First-principles data

Compound	Space group	System	Theory	Remark	Work function [eV]	observed
NiSi2	-	(221) surface, fluorite structure, unreconstructed, terrace ending in a whole Si-Ni-Si layer, vicinal to (111), third lowest-energy edge termination in PBEsol at midway chemical potentials, whose least coordinated atom is Si with 4 neighbours, with 1 more Si atom per period than the crystal and its terraces would have	LDA on rescaled PBEsol geometries	not checked against measurements	5.01	-
NiAl	Pm-3m	(210) surface, outer planes as cut: Al/Ni/Al/Ni at depths of 0.0/0.6/1.3/1.9 Å	optB88-vdW//rev-vdW-DF2	not checked against measurements	4.48	NiAl (CsCl structure (B2), Pm-3m): work function 4.81 eV ((110) face, photoemission low-energy cutoff)
HfSi	Pnma	(001) surface, outer planes as cut: Si/Hf/Hf/Si at depths of 0.0/0.1/1.4/1.5 Å, axes: 6.9 × 3.8 × 5.2 Å	RPBE//rev-vdW-DF2	not checked against measurements	3.93	-
ScSi(021)	Cmcm, #63	outer planes as cut: Sc/Si/Si/Sc at depths of 0.0/1.1/1.6/2.8 Å, axes: 4.0 × 9.9 × 3.7 Å	rev-vdW-DF2	not checked against measurements	2.75	-
RuAl	Pm-3m, #221	(2 -1 1) facet, unreconstructed, vicinal to Al-ended (100), third lowest-energy edge termination in PBEsol at midway chemical potentials, whose least coordinated atom is Ru with 8 neighbours, with 1 fewer Al atom per period than the crystal and its terraces would have	LDA on rescaled PBEsol geometries	not checked against measurements	4.82	-
NbAl3(001)	I4/mmm, #139	outer planes as cut: Al2/AlNb/Al2/AlNb at depths of 0.0/2.2/4.3/6.5 Å, axes: 3.8 × 3.8 × 8.6 Å	optB88-vdW//rev-vdW-DF2	not checked against measurements	4.42	-
CuAl2(211)	I4/mcm, #140	outer planes as cut: Al/Al/Al/Cu at depths of 0.0/0.1/0.4/0.7 Å, axes: 6.0 × 6.0 × 4.9 Å	rev-vdW-DF2	not checked against measurements	4.41	-
Cu(111) with one in four surface atoms substituted by Ge	-	-	r2SCAN+rVV10	the added element's arrangement is assumed	4.84	-
Pd2Si(10-10)	P-62m, #189	outer planes as cut: Pd/Pd/Si/Pd at depths of 0.0/1.2/1.5/1.9 Å	r2SCAN+rVV10//rev-vdW-DF2	not checked against measurements	4.55	Pd2Si (P-62m): work function 5.1 eV (approximate mid-value of reported values)
CoSi2(113)	-	unreconstructed fluorite lattice, miscut from (111), terraces capped by a whole Si-Co-Si triple layer, second most favourable edge in PBEsol with chemical potentials halfway between their limits, 5-coordinate Si as the most undercoordinated atom, bulk stoichiometry preserved	RPBE on rescaled PBEsol geometries	not checked against measurements	4.77	-
bare (100) face of TiN	-	-	RPBE on r2SCAN+rVV10 geometries	-	2.63	-
two layers of pseudomorphic Ti on Ta(110)	-	-	RPBE	the added element's arrangement is assumed	3.97	-
PtAl2(111)	Fm-3m, #225	outer planes as cut: Pt/Al/Al/Pt at depths of 0.0/0.9/2.6/3.4 Å	rev-vdW-DF2	not checked against measurements	4.73	-
Be(0001)	P63/mmc, #194	17.8 Å thick slab, relaxed (1×1) surface, cleaved between atomic layers 1.78 Å apart	r²SCAN	-	5.37	Be (hcp, P63/mmc): work function 4.98 eV
Rh(111) under 1.5% of biaxial compression	-	-	r2SCAN+rVV10	the slab's magnetism may be an artefact	5.27	-
Pt_ML/Ir(111) (pseudomorphic)	-	-	PBEsol	the added element's arrangement is assumed	5.60	-
NbSi2(10-11)	P6422, #181	outer planes as cut: NbSi/Si/Si2/Si at depths of 0.0/0.5/1.2/1.8 Å	optB88-vdW//rev-vdW-DF2	not checked against measurements	4.24	NbSi2 (P6222): work function 4.34 eV
Cu_ML/Co(0001) (pseudomorphic)	-	-	r2SCAN+rVV10	the added element's arrangement is assumed	5.11	-
VAl3	I4/mmm	(101) surface, outer planes as cut: Al/V/Al/Al at depths of 0.0/0.9/1.7/2.6 Å, axes: 3.8 × 3.8 × 8.3 Å	r2SCAN+rVV10//rev-vdW-DF2	not checked against measurements	4.77	-
TiSi(101)	Pnma, #62	outer planes as cut: Si/Si/TiSi/Ti at depths of 0.0/0.8/1.2/2.2 Å, axes: 6.5 × 3.6 × 5.0 Å	optB88-vdW//rev-vdW-DF2	not checked against measurements	5.14	-
MoSi2	-	(5 4 -3) facet, C11b structure, unreconstructed, vicinal to (110)	RPBE on rescaled PBEsol geometries	not checked against measurements	4.01	-
Rh2Si(102)	Pnma, #62	outer planes as cut: Si/Si/Si/Rh at depths of 0.0/0.1/0.2/0.4 Å, axes: 5.5 × 3.9 × 7.4 Å	optB88-vdW//rev-vdW-DF2	not checked against measurements	4.91	-
RuSi(110)	Pm-3m, #221	-	rev-vdW-DF2	not checked against measurements	5.16	-
NiSi(102)	Pnma, #62	outer planes as cut: Si/Ni/Si/Si at depths of 0.0/0.1/0.3/0.4 Å, axes: 5.2 × 3.4 × 5.6 Å	RPBE//rev-vdW-DF2	not checked against measurements	4.57	NiSi (Pnma): work function 4.84 eV (approximate value)
W(110), with half a layer of O in threefold hollows (2×1)	-	-	r2SCAN+rVV10	-	5.13	-
Mo	Im-3m	(211) surface, 15.4 Å slab, relaxed in the 1×1 cell, cut between atomic planes 1.29 Å apart	r²SCAN	-	4.08	work function 4.6 eV (bcc, single crystal, (211) face, clean surface, relative to the tip's average work function, probe-hole field emission microscopy)
TaN(11-22)	P-6m2, #187	WC-type structure, 15.4 Å slab, relaxed in the 1×1 cell, cut between atomic planes 1.03 Å apart, with Ta and N outermost on both sides	r²SCAN	-	3.15	TaN (phase not stated): work function 4.3 eV (film, approximate, gate metal)
bare Al(111) slab	-	-	r2SCAN on r2SCAN+rVV10 geometries	-	4.07	-
PtSi	Pnma	(101) surface, outer planes as cut: Si/Pt2/Pt/Pt at depths of 0.0/0.2/1.7/1.8 Å, axes: 5.7 × 3.6 × 6.0 Å	optB88-vdW//rev-vdW-DF2	not checked against measurements	5.00	PtSi (Pnma): work function 4.97 eV
CuAl(110)	C2/m, #12	outer planes as cut: Al/Al/Cu/Al at depths of 0.0/0.5/0.9/1.3 Å, axes: 12.1 × 4.1 × 6.9 Å	optB88-vdW//rev-vdW-DF2	not checked against measurements	4.58	-
one layer of pseudomorphic Ni on Ru(0001)	-	-	PBEsol	the added element's arrangement is assumed	4.90	-
ZrAl3	I4/mmm	(001) surface, outer planes as cut: Zr/Al/Al2/Al at depths of 0.0/0.1/2.3/4.4 Å, axes: 4.0 × 4.0 × 17.3 Å	optB88-vdW//rev-vdW-DF2	not checked against measurements	4.21	ZrAl3 (phase not stated): work function 3.31 eV (1400 K, approximate)